| crystal | symmetry | system | theory | remark | result | experimental value |
|---|---|---|---|---|---|---|
| monoclinic RbKSe5 | Cm | neutral selenium monovacancy (4-fold site), 28 atoms per supercell | hybrid DFT (HSE06) | - | computed widest gap near the Fermi level 1.344 eV | - |
| rhombohedral Ge5S2Se2Te | R3m | - | HSE12+SOC | - | computed band gap 0.49 eV | - |
| trigonal Ca2MgCu2 | P-3m1 | neutral calcium monovacancy, 30-atom supercell, elemental reference states | PET-MAD-S 1.6 (machine-learned potential) | - | formation energy 1.88 eV | - |
| orthorhombic Mg2Y2Cu(010) | Ibam | film thickness 13.5 Å | r²SCAN+D3(BJ)+SOC | - | density of states within about 0.2 eV of the Fermi level 0.898 states/eV per atom | - |
| CaCo2P2 | - | (100)-cut slab, ca. 8 Å thick, in the ordered crystal's own setting, outermost Ca sites occupied by Sr | DFT (PBEsol) | - | computed band gap 0.00 eV | - |
| monoclinic Mg2V2O7 | C2/c | neutral oxygen monovacancy (site 3 of 4), 44-atom supercell, elemental reference states | DFT (PBEsol) | - | formation energy 5.83 eV | - |
| Pt2ZnGe2 | - | (11-20) film, about 9 Å thick (on the ordered crystal's own axes), with Ag for the outermost Pt | DFT (r2SCAN) | - | density of states within about 0.2 eV of the Fermi level 0.382 states/eV per atom | - |
| monoclinic Al2Ge2O7(010) | P2_1/c | film thickness 14.4 Å | DFT (r2SCAN) | - | mean distance to the nearest neighbour 1.750 Å; distance between the film's outermost nuclei 13.76 Å; shortest distance between two atoms 1.710 Å | - |
| Cu2SnCl6 | R-3 | - | rVV10 | doubtful: the gap is so narrow that the bands may be inverted | electron effective mass 0.21 m_e | - |
| Pd2SbTe3 | P-3 | Sn substituting for Sb, 1 in 6 | MS-PBEl | doubtful: it includes the strain energy of another functional's geometry | substitution energy -0.06 eV | - |
| L12 Ni3Sn | - | - | DFT (r2SCAN) | - | volume 12.6 Å³/atom | volume 13.03 Å³/atom (diffraction) |
| monoclinic Hg2WO4 | C2/c | - | hybrid DFT (HSE06) | - | computed widest gap near the Fermi level 2.716 eV; computed gap between filled and empty levels 2.716 eV | - |
| Ga6P3As2Sb | Pm | neutral As vacancy (site 2 of 2), 24-atom cell | hybrid DFT (HSE06) | doubtful | net spin moment of the cell 0.000 μB; largest spin moment on one atom 0.000 μB | - |
| trigonal Sr3Mg2Cu2As4 | P-3m1 | calcium on the magnesium site, 1/8 substitution | r²SCAN0 | - | computed widest gap near the Fermi level 1.868 eV; computed gap between filled and empty levels 1.868 eV | - |
| rhombohedral Al7P3As4 | R3m | neutral arsenic monovacancy (site 4 of 4), 42-atom supercell, elemental reference states | rev-vdW-DF2 | doubtful: it includes the strain energy of another functional's geometry | formation energy 3.58 eV | - |
| triclinic CuSnF6 | P-1 | - | vdW-DF | - | largest spin moment on one atom 0.734 μB | - |
| cubic MoN | Pm-3m | fluorine on the nitrogen site, 1/12 substitution | DFT (r2SCAN) | - | density of states within about 0.4 eV of the Fermi level 0.387 states/eV per atom | - |
| monoclinic CdSnO3(010) | P2_1/m | film thickness 11.4 Å | DFT (LDA) | - | electron affinity 5.39 eV | - |
| Ba3Mg3In2Ge | P-62m | - | PET-MAD-S 1.6 (machine-learned potential) | - | volume 32.4 Å³/atom | - |
| rhombohedral Pt3AuSb8(0001) | R-3 | film thickness 11.3 Å | DFT (r2SCAN) | - | surface energy 1.17 J/m2 | - |
| Mg2SSe | I-42d | (110) surface, 12.3 Å film | GAM | - | electron affinity 3.15 eV | - |
| tetragonal Ra2GeO4(100) | I4/mmm | film thickness 10.1 Å | hybrid DFT (HSE06) | - | ionization potential 3.97 eV | - |
| tetragonal MnPt7 | I4/mmm | - | PBEsol+DMFT | - | largest lasting moment of a d shell in the paramagnet 4.194 μB; largest instantaneous moment of a d shell 4.269 μB | - |
| β-Ga2O3 | C2/m | Ni substituting for Ga (6-fold site), 25% Ni | LDA+U | doubtful: the cells may differ in a second way, such as a distortion that only some of them made, so their differences needn't come from the stated change | computed widest gap near the Fermi level 0.744 eV; computed gap between filled and empty levels 0.744 eV | undoped Ga2O3 (monoclinic, C2/m): band gap 4.9 eV |